## Hg2SeTe (space group P-4m2), +3.6% shear strain between [110] and [001]
Stillinger-Weber (force field) results
E_strain: 2.472 meV atom⁻¹
tangential stress: 0.718 GPa

## fluorite-type CoSi2 (space group Fm-3m), -1.5% biaxial strain in the (001) plane
GFN1-xTB (tight binding) results
volume per atom: 13.6 Å^3/atom
experiment: unstrained CoSi2 (Fm-3m): volume 12.87 Å³/atom (diffraction)

## InAlN2 (space group P3m1)
LDA results
calculated VBM–CBM gap: 1.07 eV
experiment: Al0.5In0.5N (alloy, wurtzite, P63mc): optical gap 2.56 eV (film, sputtered on sapphire, degenerate n-type 10^20-10^21 cm-3, Burstein-Moss shifted)

## HfTi2VS8 (space group P2/m)
GGA-PBEsol results
lattice parameter along the a axis: 5.357 Å
b-axis lattice constant: 3.366 Å
lattice constant c: 12.19 Å
mass per unit volume: 4.394 g cm⁻³
mean distance to the closest neighbouring atom: 2.379 Å
angle between the a and c axes of the conventional cell: 90.32 degrees

## MgLa2WO6 (space group R-3), +2.4% biaxial strain in the (11-20) plane
MS2 results
near-Fermi-level density of states (DOS, window half-width ≈ 0.2 eV): 0.413 states/eV per atom

## β-Si3N4, started as P63
SevenNet-0 (machine-learned potential) results
ΔH_f: -1.15 eV per atom
experiment: formation enthalpy -828 kJ/mol (powder, 298.15 K, fluorine combustion calorimetry)

## MoSe2, sheet, +2.4% uniaxial strain in its plane, at right angles to a shortest lattice vector, other dimensions held
GFN1-xTB (tight binding) results
E_strain: 4.330 meV atom⁻¹
σ_2D (uniaxial, tensile positive): 1.717 N/m

## CdZn4S4Se (space group R3m), +6.75% shear strain between [1-100] and [0001]
GGA-PBEsol results
CBM effective mass: 0.11 m_e

## WReO6 (space group P4/mmm)
GGA-PBE results
near-Fermi-level density of states (DOS, window half-width ≈ 0.2 eV): 0.167 states/eV per atom

## w-BN, +1.6% biaxial strain in the (10-10) plane
r²SCAN+D3(BJ)-ATM results
lowest zone-centre optic mode frequency (negative when imaginary): 482.5 1/cm
average high-frequency dielectric constant: 4.494
experiment: unstrained BN (cubic, F-43m): electronic permittivity 4.5 (300 K)

## SnMoS4 (space group P2/m)
r²SCAN+rVV10 results
mass per unit volume: 4.545 g cm⁻³
mean distance to the closest neighbouring atom: 2.443 Å
lattice parameter along the a axis: 5.622 Å
b-axis lattice constant: 3.457 Å
lattice constant c: 6.448 Å
angle between the a and c axes of the conventional cell: 91.74 degrees

## Cr2Fe2C (space group P4/mmm), +2% uniaxial strain along [001], other dimensions held
GGA-PBE results
remark: doubtful
E_strain: 6.704 meV atom⁻¹
stress along the uniaxial loading direction (positive for tension): 10.83 GPa

## MgZnHf2O6 (space group R3)
optB88-vdW+U results
remark: doubtful
orientationally averaged effective hole mass (harmonic average): 1.899 m_e

## cubic PbTiO3 (space group Pm-3m)
GLLB-SC results
orientationally averaged effective hole mass (harmonic average): 0.509 m_e

## Zr3TaFe2B (space group Fd-3m)
GGA-PBE results
lattice parameter along the a axis: 12.32 Å

## CuPt-ordered InGaP2 (space group R3m), +1.5% uniaxial strain along [0001]
revPBE+D3(BJ) results
remark: without LO-TO splitting
highest optical phonon frequency at Γ: 355 1/cm
experiment: unstrained InGaP2 (alloy, F-43m): highest zone-centre phonon 372 cm⁻¹ (infrared transmission)